{"compound": "Ru5Ir", "space_group": "#155", "system": "ε_[11-20] = -1%, uniaxial", "method": "MACE-MPA-0 (machine-learned potential)", "mean atomic volume [Å^3/atom]": 13.9}
{"compound": "trigonal Te", "lab value": "shear modulus = 16.67 GPa (A8, approximate), Young's modulus = 41.369 GPa, C11 = 33 GPa, C12 = 9 GPa (single crystal, 293 K, ultrasonic), C13 = 25 GPa (single crystal, 295 K, sound velocity), C33 = 70.8 GPa (single crystal)", "method": "AM05", "Voigt–Reuss–Hill shear modulus [GPa]": 22.89, "Young's modulus (Voigt–Reuss–Hill average) [GPa]": 55.58, "C11 [GPa]": 48.73, "C12 [GPa]": 9.99, "C13 [GPa]": 29.53, "C33 [GPa]": 83.14}
{"compound": "Mg2ZnO3", "space_group": "P-3m1", "system": "+1% biaxial strain in the (11-20) plane, other dimensions held", "method": "SCAN", "reciprocal of the direction-averaged inverse hole effective mass [m0]": 1.105}
{"compound": "La4Y2O9", "space_group": "#12", "system": "(100)-plane biaxial strain: -2.25%", "method": "DFT-r2SCAN", "reciprocal of the direction-averaged inverse hole effective mass [m0]": 1.499, "total energy per atom referenced to zero strain [meV atom⁻¹]": 9.456, "average in-plane stress (tensile positive) [GPa]": -4.536}
{"compound": "Gd5Pd3Ni6As7", "space_group": "P-6", "method": "PBE+U", "enthalpy of formation [eV per atom]": -0.81}
{"compound": "AgVTe2", "space_group": "#166", "method": "DFT-PBEsol", "remark": "not the ground state", "net magnetization [μB/atom]": 0.52}
{"compound": "In3GaSb4", "space_group": "#160", "method": "r2SCAN+D4", "electronic density of states near the Fermi level (within about 0.2 eV) [states/eV per atom]": 0.028}
{"compound": "Sc2InGaSe6", "space_group": "P-3m1", "method": "DFT-PBE", "enthalpy of formation [eV per atom]": -0.90}